Calculated properties

Calculations on orthorhombic MgGeN2 (magnesium germanium nitride) (Pna21, #33) (with the lattice vectors of MgSiN2) with DFT-PBEsol (remark: without LO-TO splitting) yield a highest optical phonon frequency at Γ of 856 cm-1.

Calculations on rock-salt hafnium(III) nitride (Fm-3m, #225) with LAK yield a V/N of 11.7 Å³ per atom. When it is measured, the volume is 11.53 Å³/atom (diffraction).

With DFT-r2SCAN, we obtain for tetragonal Nb4CN2 (I4/mmm, #139) a ΔHf of -1.01 eV per atom.

With r²SCAN+D3(BJ), we obtain for rock-salt mercury(II) telluride a bulk modulus B of 57 GPa. In experiments on HgTe (4-coordinated), the bulk modulus is 42.3 GPa.

With DFT-PBE, we obtain for trigonal RbAu3O2 (P-3m1, #164) a calculated Eg (direct) of 1.902 eV.

With GFN1-xTB (tight binding), we obtain for orthorhombic W6Ag (Fmmm, #69) ((100) plane strained biaxially by +1.6%) a V/N of 17.7 Å³ per atom.

With DFT-PBE, we obtain for TiTaO4 (Cmmm) (-1% uniaxial strain along [010]) a net magnetic moment μ of 0.12 μB per atom.

Calculations on TaNO (C2/m) (+1.6% uniaxial strain along [100], other dimensions held) with RPBE yield a calculated Eg (direct) of 2.449 eV. As measured, unstrained TaNO (C2/m) has a smallest direct gap of 2.59 eV (powder, optical).

Calculations on rhombohedral PbLaSn2O6 (R32, #155) with DFT-PBE yield a ΔHf of -1.82 eV per atom.

Calculations on trigonal InPO4 (indium orthophosphate) (P3121, #152) ([1-100], [11-20] shear strain component = +3%) with DFT-PBEsol yield an E(ε) − E(0) of 0.289 meV/atom and a shear stress τ of 0.222 GPa.

With MACE-MPA-0+D3(BJ) (machine-learned potential), we obtain for LiBiHf2O6 (C2/m) (remark: without LO-TO splitting) a highest optical phonon frequency at Γ of 703 cm-1.

Calculations on FeTeS (Pmn21) (+6.75% shear strain between [001] and [100]) with DFT-PBEsol yield a calculated Eg of 0.28 eV.

Calculations on rhombohedral ordered ZnSn0.5Ge0.5O3 (R3, #146) (uniaxial strain ∥ [0001]: +1.5%) with MACE-MPA-0+D3(BJ) (machine-learned potential) yield a V/N of 10.7 Å³ per atom.

Calculations on orthorhombic Ta3VO10 (Amm2, #38) ([001], [100] shear strain component = +4.5%) with DFT-PBEsol (remark: without LO-TO splitting) yield a highest optical phonon frequency at Γ of 1014 cm-1.

With DFT-PBEsol, we obtain for AuCuV2Se4 (P-6m2) (at 5 GPa) an average DOS within approximately ±0.2 eV of the Fermi level of 0.434 states/eV per atom.

With DFT-PBE, we obtain for a 2D form of ordered WS0.5Se1.5 (biaxial in-plane strain ε = +0.5%) a vacuum work function of 5.12 eV.